First-principles data

DFT-PBEsol gives sulvanite copper niobium selenide a density of 5.683 g/cm³, a mean distance to the nearest neighbour of 2.432 Å, a lattice constant a of 5.595 Å and a mean distance from the Se site to its 4 nearest neighbours of 2.434 Å. Measurements on it find a = 5.654 Å (powder).
DFT-PBEsol gives NaSnSi in #129 a density of 3.598 g/cm³, a mean distance to the nearest neighbour of 2.850 Å, a lattice constant a of 4.774 Å, a lattice constant c of 6.875 Å and a mean distance from the Sn site to its 4 nearest neighbours of 2.783 Å.
DFT-PBEsol predicts that VTiSi4 in F222 has a density of 4.466 g/cm³, a mean distance to the nearest neighbour of 2.484 Å, a lattice constant a of 4.650 Å, a lattice constant b of 8.039 Å, a lattice constant c of 8.400 Å and a mean distance from the V site to its 10 nearest neighbours of 2.611 Å.
DFT-PBEsol gives Ru₄GeSi₃ in #146 a density of 8.823 g/cm³, a mean distance to the nearest neighbour of 2.396 Å, a lattice constant a of 6.658 Å, a lattice constant c of 8.254 Å and a mean distance from the Ru site to its 13 nearest neighbours of 2.704 Å.
DFT-PBEsol predicts that Heusler ZrAu₂In has a density of 13.15 g/cm³, a mean distance to the nearest neighbour of 2.909 Å, a lattice constant a of 6.717 Å and a mean distance from the Au site to its 8 nearest neighbours of 2.909 Å. As measured, it has a = 6.73 Å (diffraction).
DFT-PBEsol predicts that Zn₃Au in #225 has a density of 11.12 g/cm³, a mean distance to the nearest neighbour of 2.671 Å, a lattice constant a of 6.169 Å and a mean distance from the Zn site to its 8 nearest neighbours of 2.671 Å.
DFT-PBEsol gives Co₃NiAl₄ in #229 a density of 6.258 g/cm³, a mean distance to the nearest neighbour of 2.455 Å, a lattice constant a of 5.670 Å, a mean distance from Ni to its 8 nearest neighbours of 2.455 Å and a mean distance from Co to its 8 nearest neighbours of 2.455 Å.
DFT-PBEsol predicts that MoB2 in P63/mmc has a density of 6.930 g/cm³, a mean distance to the nearest neighbour of 1.944 Å, a lattice constant a of 2.907 Å, a lattice constant c of 7.699 Å and a mean distance from the Mo site to its 8 nearest neighbours of 2.303 Å. When MoB2 (phase not stated) is measured, the density is 7.78 g/cm³ (X-ray density from lattice constants).
DFT-PBEsol gives In₃P₂As in #119 a density of 5.061 g/cm³, a mean distance to the nearest neighbour of 2.566 Å, a lattice constant a of 4.208 Å, a lattice constant c of 17.84 Å and a mean distance from the In site to its 4 nearest neighbours of 2.576 Å.
DFT-PBEsol gives BeH2 in P42/mnm a density of 1.098 g/cm³, a mean distance to the nearest neighbour of 1.566 Å, a lattice constant a of 3.807 Å, a lattice constant c of 2.303 Å and a mean distance from the Be site to its 6 nearest neighbours of 1.587 Å. Experiment gives BeH2 (amorphous) a density of 0.65 g/cm³ (298 K).
DFT-PBEsol predicts that Sc₃PbS₄ in #221 has a density of 5.041 g/cm³, a mean distance to the nearest neighbour of 2.685 Å, a lattice constant a of 5.371 Å, a mean distance from Sc to its 6 nearest neighbours of 2.685 Å and a mean distance from Pb to its 6 nearest neighbours of 2.685 Å.
DFT-PBEsol predicts that NbTaMo₂ in #65 has a density of 11.85 g/cm³, a mean distance to the nearest neighbour of 2.743 Å, a lattice constant a of 3.196 Å, a lattice constant b of 4.577 Å, a lattice constant c of 8.922 Å and a mean distance from the Ta site to its 8 nearest neighbours of 2.767 Å.